Simulation summary

PET-OMAD-S (machine-learned potential) predicts that VHfN₂ (space group P-6m2, no. 187) (remark: without LO-TO splitting) has a highest phonon wavenumber at q = 0 (without LO–TO splitting) of 676 cm^-1.
PET-OMAD-S (machine-learned potential) predicts that AlBaSi (space group P-6m2, no. 187) (biaxially strained by -1% in the (0001) plane) (remark: without LO-TO splitting) has a highest phonon wavenumber at q = 0 (without LO–TO splitting) of 422 cm^-1.
DFT (PBEsol) gives rock-salt ScN (space group Fm-3m, no. 225) (biaxially strained by +1% in the (111) plane) (remark: without LO-TO splitting) a highest phonon wavenumber at q = 0 (without LO–TO splitting) of 301 cm^-1. Measurements on ScN (Fm-3m) find a highest zone-centre phonon of 340.7 cm⁻¹ (film, spectroscopic ellipsometry).
rev-vdW-DF2 predicts that NbN (space group Fm-3m) (on the lattice of HfN) (remark: without LO-TO splitting) has a highest phonon wavenumber at q = 0 (without LO–TO splitting) of 307 cm^-1.
bond-order (force field) gives wurtzite CdSe (space group P6₃mc, no. 186) (biaxially strained by -0.8% in the (11-20) plane) (remark: without LO-TO splitting) a highest phonon wavenumber at q = 0 (without LO–TO splitting) of 231 cm^-1.
MACE-MPA-0 (machine-learned potential) predicts that TiZrPb₂O₆ (space group P4/mmm, no. 123) (starting from the P4/mmm structure) (remark: without LO-TO splitting) has a highest phonon wavenumber at q = 0 (without LO–TO splitting) of 749 cm^-1.
PBE+D3(BJ) predicts that NbSe₂ (space group P6₃/mmc, no. 194) (at the lattice parameters of NbS₂) (remark: without LO-TO splitting) has a highest phonon wavenumber at q = 0 (without LO–TO splitting) of 345 cm^-1.
MACE-MPA-0 (machine-learned potential) predicts that Pb₇S₂Se₅ (space group R-3m, no. 166) (remark: without LO-TO splitting) has a highest phonon wavenumber at q = 0 (without LO–TO splitting) of 240 cm^-1.
DFT (PBE) predicts that greenockite (CdS) (remark: without LO-TO splitting) has a highest phonon wavenumber at q = 0 (without LO–TO splitting) of 281 cm^-1. In experiments on CdS (F-43m), the highest zone-centre phonon is 246 cm⁻¹ (film, 4.1 nm, 100 K, in situ resonant Raman).
DFT (PBEsol) predicts that rock-salt BiY (space group Fm-3m, no. 225) (remark: without LO-TO splitting) has a highest phonon wavenumber at q = 0 (without LO–TO splitting) of 147 cm^-1.
DFT (PBEsol) predicts that Ti₂BiNaO₆ (space group R3, no. 146) (uniaxial strain ε = +1.6% along [0001]) (remark: without LO-TO splitting) has a highest phonon wavenumber at q = 0 (without LO–TO splitting) of 796 cm^-1.
DFT (PBE) gives a free-standing 2D crystal of VSe₂ (+1% in-plane biaxial strain) (remark: without LO-TO splitting) a highest phonon wavenumber at q = 0 (without LO–TO splitting) of 333 cm^-1.
SevenNet-l3i5 (machine-learned potential) gives SnGe₂Si₃N₈ (space group C2, no. 5) (remark: without LO-TO splitting) a highest phonon wavenumber at q = 0 (without LO–TO splitting) of 924 cm^-1.
DFT (PBE) predicts that Ta₂AsP (space group P-6m2, no. 187) (uniaxial strain ε = +3% along [11-20]) (remark: without LO-TO splitting) has a highest phonon wavenumber at q = 0 (without LO–TO splitting) of 360 cm^-1.
GFN1-xTB (tight binding) gives a sheet of ZrSe2 (+6% uniaxial strain in its plane, at right angles to a shortest lattice vector) (remark: without LO-TO splitting) a highest phonon wavenumber at q = 0 (without LO–TO splitting) of 197 cm^-1.
DFT (PBEsol) gives GeSi₇ (space group Pmm2, no. 25) (at p = 4 GPa) (remark: without LO-TO splitting) a highest phonon wavenumber at q = 0 (without LO–TO splitting) of 523 cm^-1.
SevenNet-l3i5 (machine-learned potential) predicts that ZnSnPAs (space group I212121) (remark: without LO-TO splitting) has a highest phonon wavenumber at q = 0 (without LO–TO splitting) of 297 cm^-1.
r2SCAN meta-GGA predicts that MgZnO2 (space group P-4m2) (remark: without LO-TO splitting) has a highest phonon wavenumber at q = 0 (without LO–TO splitting) of 541 cm^-1.
DFT (PBE) gives In₂PSb (space group P3m1, no. 156) (uniaxial strain ε = +1% along [0001]) (remark: without LO-TO splitting) a highest phonon wavenumber at q = 0 (without LO–TO splitting) of 273 cm^-1.
DFT (PBEsol) gives a free-standing 2D crystal of InTe (remark: without LO-TO splitting) a highest phonon wavenumber at q = 0 (without LO–TO splitting) of 204 cm^-1.
SevenNet-l3i5 (machine-learned potential) gives HfAl₂SrO₆ (space group R32, no. 155) (remark: without LO-TO splitting) a highest phonon wavenumber at q = 0 (without LO–TO splitting) of 758 cm^-1.
PET-OMAD-S (machine-learned potential) predicts that NbTi₅ (space group Pmm2, no. 25) (remark: without LO-TO splitting) has a highest phonon wavenumber at q = 0 (without LO–TO splitting) of 218 cm^-1.
SevenNet-l3i5 (machine-learned potential) gives PdPtSi (space group P-62m, no. 189) (biaxially strained by -0.5% in the (0001) plane) (remark: without LO-TO splitting) a highest phonon wavenumber at q = 0 (without LO–TO splitting) of 358 cm^-1.
Stillinger-Weber (force field) predicts that Zn₄S₃Te (space group Cm, no. 8) (remark: without LO-TO splitting) has a highest phonon wavenumber at q = 0 (without LO–TO splitting) of 442 cm^-1.